Simulation summary

Within DFT-r2SCAN, a (110) film of GdPdBi (about 12 Å thick) is found to have a magnetization M of 2.34 μ_B/atom.
MgMnP (100) (P4/nmm) (3.7 Å thin film) was studied in DFT-HSE06, where its magnetization M equals 1.33 μ_B/atom.
Within TASK, ScInCrF6 (C2) is found to have a magnetization M of 0.44 μ_B/atom.
A (11-20) thin film of BaSr2Cu (thickness: approx. 9 Å, indexing: ordered cell, substitution: Eu for outermost Ba) was studied in DFT-PBEsol, where its magnetization M equals 1.01 μ_B/atom.
PtNi2 (C2/m) was studied in DFT-r2SCAN, where its magnetization M equals 0.68 μ_B/atom.
Ni3Fe (100) (P4/nmm) (6.1 Å thin film) was studied in DFT-PBEsol, where its magnetization M equals 1.21 μ_B/atom.
Within SOGGA11, Ni6CoCu2In6 (R-3) is found to have a magnetization M of 0.15 μ_B/atom.
Within DFT-r2SCAN, ordered RuCo4In2.5Ga0.5 (I4/mmm) is found to have a magnetization M of 0.76 μ_B/atom.
USeTe (Pnma) was studied in DFT-HSE06, where its magnetization M equals 0.67 μ_B/atom. When USeTe (Pnma) is measured, the saturation moment per atom is 0.54 μB (magnetisation).
Within DFT-r2SCAN, Fe5Co3 (100) (I4/mmm) (5.9 Å thin film) is found to have a magnetization M of 2.49 μ_B/atom.
Cs2MoOBr5 (100) (I4mm) (3.7 Å thin film) was studied in DFT-r2SCAN, where its magnetization M equals 0.11 μ_B/atom.
Within PBEsol+SOC, MnFeAl2 (100) (I-4m2) (3.6 Å thin film) is found to have a magnetization M of 0.85 μ_B/atom.
Within DFT-PBEsol, Fe2Pt2PdMn2Ni (C2/m) is found to have a magnetization M of 1.66 μ_B/atom.
Ta6Mo5Co (001) (Immm) (6.7 Å thin film) was studied in optPBE-vdW, where its magnetization M equals 0.09 μ_B/atom.
ScCo4Sb2 (100) (P42/mnm) (7.3 Å thin film) was studied in HSEsol, where its magnetization M equals 1.06 μ_B/atom.
Within DFT-r2SCAN, Ru2Co3Ni5Ag6 (P1) is found to have a magnetization M of 0.80 μ_B/atom.
The (001) surface of FeCo3Ge (Cmcm) (7.9 Å film) was studied in DFT-HSE06, where its magnetization M equals 1.71 μ_B/atom.
lacunar spinel V4GaSe8 (001) (F-43m) (15.1 Å thin film) was studied in DFT-r2SCAN, where its magnetization M equals 0.49 μ_B/atom.
Mg2MnSe3 (100) (Imm2) (6.3 Å thin film) was studied in DFT-PBEsol (remark: not the ground state), where its magnetization M equals 0.83 μ_B/atom.
corundum-type vanadium(III) oxide was studied in DFT-HSE06, where its magnetization M equals 0.80 μ_B/atom.
Pt3Ni4 (R3m) was studied in DFT-PBEsol, where its magnetization M equals 0.51 μ_B/atom.
Within DFT-PBEsol, the (11-20) surface of CoCu2Al3 (P3m1) (5.4 Å film) is found to have a magnetization M of 0.15 μ_B/atom.
Ta2VO6 (010) (C2/m) (5.6 Å thin film) was studied in DFT-PBEsol (remark: doubtful: two programs disagree under PBEsol), where its magnetization M equals 0.33 μ_B/atom.
Within PBEsol+SOC, ZrMn2P2 (100) (I4/mmm) (3.8 Å thin film) is found to have a magnetization M of 0.24 μ_B/atom.
Within DFT-PBEsol, the (001) surface of Fe (Fm-3m) (3.4 Å film) (remark: doubtful) is found to have a magnetization M of 2.70 μ_B/atom.
Within DFT-r2SCAN, MoCo3 (100) (Pmmn) (8.0 Å thin film) (remark: doubtful) is found to have a magnetization M of 0.69 μ_B/atom.
Within DFT-HSE06, FeMnPtPd2Ni3 (Pm) (remark: doubtful: the cell isn't fully relaxed) is found to have a magnetization M of 1.40 μ_B/atom.
Within r²SCAN+rVV10, the (010) surface of FeN2 (Pnnm) (4.6 Å film) is found to have a magnetization M of 0.54 μ_B/atom.
Within DFT-r2SCAN, the (11-20) surface of Mn4GaC2As (P-6m2) (4.4 Å film) is found to have a magnetization M of 1.26 μ_B/atom.
iron monoboride (100) (Cmcm) (7.1 Å thin film) was studied in DFT-r2SCAN, where its magnetization M equals 0.97 μ_B/atom.
Li2UN2 (11-20) (P-3m1) (8.6 Å thin film) was studied in DFT-HSE06, where its magnetization M equals 0.40 μ_B/atom.
Within DFT-HSE06, Nb4Mo3Cr (110) (P4/mmm) (4.5 Å thin film) is found to have a magnetization M of 0.48 μ_B/atom.